Computed values

crystal; space group; system; lab value; method; remark; calculated band-gap energy [eV]
cubic ZrC; -; -; -; WC; -; 0.0
In3GaP4; Amm2; -; In0.75Ga0.25P (P63mc): band gap 1.6 eV (nanostructure, 10 K, photoluminescence assigned to band-to-band emission); DFT-PBE; -; 0.4
triclinic Cs3Mg3Br5Cl4; P-1, No. 2; -; -; revTPSS; -; 4.5
Y2C; -; (11-20) film, about 7 Å thick; -; hybrid DFT (HSE06); -; 0.0
monoclinic YTaO4; P2_1, No. 4; -; YTaO4 (phase not stated): optical gap 5.0 eV (luminescence excitation spectrum); HSE06@PBE; -; 5.0
trigonal CaGaAl2As(11-20) slab; P3m1, No. 156; 8.5 Å film; -; DFT-PBE; doubtful: the gap is so narrow that the bands may be crossed or inverted; 0.1
InGaAsSb; Pmn21; -; -; optB88-vdW; -; 0.0
HfO2; P42/nmc; (100) surface, 5.4 Å film; bulk HfO2 (P21/c): band gap 5.9 eV; HSE06@PBE; -; 4.2
monoclinic InGa2Al3P6; Cm, No. 8; -; -; optB88-vdW; -; 1.6
monoclinic Ga4SeS3; Cm, No. 8; isolated sheet, 1 layer; -; r2SCAN+rVV10; -; 2.8
monoclinic Sb4Se3Te3; Pm, No. 6; isolated sheet, 2 layers; bulk Sb2Se1.5Te1.5 (alloy): optical gap 0.09 eV (optical properties); hybrid DFT (HSE06); -; 0.6
monoclinic LiAgIn2S4; C2, No. 5; -; -; DFT-PBEsol; -; 1.2
Sr3P4; Fdd2; (010) surface, 12.9 Å film; -; hybrid DFT (HSE06); -; 1.6
D019 Ni3Sn(0001) slab; -; 4.2 Å film; bulk Ni3Sn (P63/mmc): band gap 0 eV (a metal, no gap); DFT (r2SCAN); -; 0.0
trigonal Ge4S7Se; P3m1, No. 156; -; -; hybrid DFT (HSE06); doubtful: the step to a band edge, which was taken from another method's bands, may not hold here; 0.3
monoclinic TaW6; C2/m, No. 12; -; -; DFT-PBE; -; 0.0